Simulation summary

DFT (PBEsol) predicts that rhombohedral SbBN2 (space group No. 160) (under biaxial strain of -2.4% in the (0001) plane) has an average volume per atom of 10.1 Å³ per atom.
DFT (PBEsol) predicts that cubic GaY3N4 (space group No. 215) has an average volume per atom of 16.1 Å³ per atom.
PET-MAD-S 1.6+D3(BJ) (machine-learned potential) predicts that trigonal ordered Ga0.25Al0.75N (space group No. 156) (ε_[0001] = +1.6%, uniaxial) has an average volume per atom of 10.7 Å³ per atom.
DFT (PBEsol) gives monoclinic Ge2Bi2Te5 (space group No. 8) (ε_[100] = +0.75%, uniaxial) an average volume per atom of 31.3 Å³ per atom.
DFT (PBEsol) predicts that rhombohedral InAlO3 (space group No. 161) (under biaxial strain of +2% in the (0001) plane) has an average volume per atom of 10.5 Å³ per atom.
DFT (r2SCAN) gives monoclinic PdAu4Cu3Sn4 (space group No. 12) an average volume per atom of 18.3 Å³ per atom.
PET-OMat-S (machine-learned potential) predicts that cubic Co2AgSn (space group No. 225) (remark: not the ground state) has an average volume per atom of 14.5 Å³ per atom.
PBE+U predicts that hexagonal Gd2Fe12P7 (space group No. 174) has an average volume per atom of 12.2 Å³ per atom.
MACE-MPA-0 (machine-learned potential) gives orthorhombic MnCoPtNi (space group No. 74) (under biaxial strain of -1% in the (001) plane) an average volume per atom of 12.8 Å³ per atom.
MACE-MPA-0 (machine-learned potential) gives cubic EuBaHfTiO6 (space group No. 216) an average volume per atom of 13.6 Å³ per atom.
DFT (PBE) predicts that hexagonal close-packed yttrium has an average volume per atom of 32.8 Å³ per atom. Experiment gives Y (P63/mmc) a volume of 33.79 Å³/atom (diffraction).
PBE+U predicts that triclinic Na8Li6Fe2O9 (space group No. 1) has an average volume per atom of 12.4 Å³ per atom.
DFT (PBE) gives trigonal InGaAl2N4 (space group No. 156) (under biaxial strain of +2% in the (0001) plane) an average volume per atom of 12.6 Å³ per atom.
MACE-MPA-0 (machine-learned potential) gives rhombohedral Nb5C2N3 (space group No. 166) an average volume per atom of 11.2 Å³ per atom.
DFT (PBE) predicts that tetragonal MoWRh3Co3 (space group No. 115) has an average volume per atom of 13.1 Å³ per atom.
r²SCAN+D3(BJ) gives trigonal WReSe2Te2 (space group No. 156) an average volume per atom of 23.0 Å³ per atom.
MACE-MPA-0 (machine-learned potential) predicts that monoclinic Fe3NiB4 (space group No. 8) (ε_[100] = +1%, uniaxial) has an average volume per atom of 7.9 Å³ per atom.
vdW-DF-C09 gives tetragonal Fe3Co (space group No. 123) an average volume per atom of 11.1 Å³ per atom.
CHGNet 0.3.0 (machine-learned potential) gives trigonal IrCu2 (space group No. 164) an average volume per atom of 13.1 Å³ per atom.
PET-MAD-S 1.6 (machine-learned potential) predicts that orthorhombic LaAlRu (space group No. 74) (under biaxial strain of +2.25% in the (001) plane) has an average volume per atom of 20.8 Å³ per atom.
DFT (r2SCAN) predicts that tetragonal ordered Hf0.5Ti0.5O2 (space group No. 115) (pressure: 3 GPa) has an average volume per atom of 10.2 Å³ per atom.
PET-OMat-S (machine-learned potential) predicts that In2AlN3 (space group Cmc21) has an average volume per atom of 14.0 Å³ per atom.
DFT (PBEsol) gives tetragonal Cs2Pb2Cl3Br3 (space group No. 99) an average volume per atom of 38.0 Å³ per atom.
DFT (PBEsol) predicts that orthorhombic Ti2CN (space group No. 59) (ε_[010] = +1.6%, uniaxial) has an average volume per atom of 9.7 Å³ per atom.